First-principles data

PET-OMat-S (machine-learned potential) run on V2CrBaO8 (P-3m1) finished: G_VRH = 20.54 GPa, E_VRH = 55.50 GPa, second-order elastic constant C11 = 130.3 GPa, second-order elastic constant C12 = 72.74 GPa, second-order elastic constant C13 = 29.07 GPa, second-order elastic constant C33 = 76.81 GPa
SevenNet-l3i5 (machine-learned potential) run on Zr3GeO (Cmcm) finished: G_VRH = 61.28 GPa, E_VRH = 162.1 GPa, Poisson's ratio from the Hill-averaged bulk and shear moduli = 0.323, longitudinal acoustic velocity (polycrystalline average) = 5.774 km/s, polycrystalline transverse sound velocity = 2.953 km/s, Debye temperature from elastic constants = 382.1 K
DFT (r2SCAN) run on Na2BrI (R-3m) finished: G_VRH = 11.67 GPa, E_VRH = 29.17 GPa, energy relative to the Imma phase = -5.88 meV/atom, Poisson's ratio from the Hill-averaged bulk and shear moduli = 0.250, longitudinal acoustic velocity (polycrystalline average) = 3.164 km/s
PET-MAD-S 1.6 (machine-learned potential) run on Hf4N3 (C2/m) finished: G_VRH = 133.0 GPa, E_VRH = 328.0 GPa, Poisson's ratio from the Hill-averaged bulk and shear moduli = 0.233, longitudinal acoustic velocity (polycrystalline average) = 5.301 km/s, polycrystalline transverse sound velocity = 3.128 km/s, Debye temperature from elastic constants = 436.7 K
DFT (r2SCAN) run on InAl5As4Bi2 (P3m1), in the InAl5As4Sb2 lattice finished: G_VRH = 27.05 GPa, E_VRH = 71.36 GPa, second-order elastic constant C11 = 103.0 GPa, second-order elastic constant C12 = 50.31 GPa, second-order elastic constant C13 = 38.30 GPa, second-order elastic constant C33 = 132.4 GPa
PET-OMAD-S (machine-learned potential) run on Al2CdB6 (P6/mmm) finished: G_VRH = 65.96 GPa, E_VRH = 177.0 GPa, second-order elastic constant C11 = 511.6 GPa, second-order elastic constant C12 = 93.78 GPa, second-order elastic constant C13 = 34.75 GPa, second-order elastic constant C33 = 362.1 GPa
MACE-MPA-0 (machine-learned potential) run on GaAlMn2N (P4/mmm) finished: G_VRH = 87.40 GPa, E_VRH = 217.3 GPa, second-order elastic constant C11 = 220.3 GPa, second-order elastic constant C12 = 60.94 GPa, second-order elastic constant C13 = 97.01 GPa, second-order elastic constant C33 = 373.3 GPa
SevenNet-0 (machine-learned potential) run on VLaSrO4 (I4mm) finished: G_VRH = 58.61 GPa, E_VRH = 153.5 GPa, energy relative to the Cmmm phase = -7.25 meV/atom, Poisson's ratio from the Hill-averaged bulk and shear moduli = 0.309, longitudinal acoustic velocity (polycrystalline average) = 6.061 km/s, polycrystalline transverse sound velocity = 3.183 km/s
MACE-MPA-0 (machine-learned potential) run on Al3Ga3ScN7 (Cm) finished: G_VRH = 87.39 GPa, E_VRH = 222.7 GPa, Poisson's ratio from the Hill-averaged bulk and shear moduli = 0.274, longitudinal acoustic velocity (polycrystalline average) = 7.962 km/s, polycrystalline transverse sound velocity = 4.443 km/s, Debye temperature from elastic constants = 650.5 K
MACE-MPA-0 (machine-learned potential) run on LaCrRh6 (P4/mmm) finished: G_VRH = 68.00 GPa, E_VRH = 179.9 GPa, second-order elastic constant C11 = 252.2 GPa, second-order elastic constant C12 = 131.7 GPa, second-order elastic constant C13 = 125.5 GPa, second-order elastic constant C33 = 250.0 GPa
PET-OMat-S (machine-learned potential) run on C40 TaSi2 finished: G_VRH = 128.6 GPa, E_VRH = 311.6 GPa, second-order elastic constant C11 = 337.1 GPa, second-order elastic constant C12 = 69.30 GPa, second-order elastic constant C13 = 102.8 GPa, second-order elastic constant C33 = 411.1 GPa; vs observed: shear modulus = 151 GPa (295 K, resonant ultrasound spectroscopy), Young's modulus = 337 GPa (293 K), C11 = 375.3 GPa (resonant ultrasound spectroscopy), C12 = 78.4 GPa (resonant ultrasound spectroscopy), C13 = 90.1 GPa (resonant ultrasound spectroscopy), C33 = 476.7 GPa (resonant ultrasound spectroscopy)
CHGNet 0.3.0 (machine-learned potential) run on Y3VO6 (R3) finished: G_VRH = 33.87 GPa, E_VRH = 93.44 GPa, second-order elastic constant C11 = 201.1 GPa, second-order elastic constant C12 = 132.3 GPa, second-order elastic constant C13 = 97.81 GPa, second-order elastic constant C33 = 142.3 GPa